First-principles data

Formula & Symmetry & Theory & V/N [Å³ per atom] & measured \\
\hline
Ba5Pt2In & I4/mcm & DFT-r2SCAN & 37.6 & - \\
In$_{3}$AsP$_{2}$ & Cc, No. 9 & r²SCAN+rVV10 & 26.3 & - \\
LaMg2PN4 & P3121 & DFT-r2SCAN & 12.6 & - \\
CuIn$_{11}$W$_{12}$O$_{48}$ & P1, No. 1 & DFT-HSE06 & 11.9 & - \\
BiAs$_{3}$O$_{6}$ & P4$_{3}$32, No. 212 & DFT-r2SCAN & 17.1 & - \\
GaSi3Se & R3m & HSE06+D3 & 21.4 & - \\
Ru$_{2}$GaAlGe & I4$_{1}$/amd, No. 141 & DFT-r2SCAN & 13.8 & - \\
La$_{3}$GaC & Pnma, No. 62 & DFT-PBEsol & 26.2 & - \\
WGaB & Cmcm & DFT-r2SCAN & 11.6 & - \\
LaIrO$_{3}$ & Pnma, No. 62 & DFT-r2SCAN & 12.7 & - \\
Hf3PdSb7 & P21/m & DFT-r2SCAN & 23.2 & - \\
InGaI3 & R-3 & r²SCAN+rVV10 & 40.3 & - \\
In$_{2}$O$_{3}$ (indium oxide) & R$\bar{3}$m, No. 166 & r²SCAN+rVV10 & 13.2 & In2O3 (R-3c): volume 12.61 Å³/atom (diffraction) \\
Cs$_{4}$SnTe$_{3}$Se & Pnma, No. 62 & DFT-r2SCAN & 51.4 & - \\
ScH2Br & R-3m & DFT-r2SCAN & 13.6 & - \\
HfTiNbSnB$_{5}$ & P$\bar{6}$m2, No. 187 & DFT-r2SCAN & 11.2 & - \\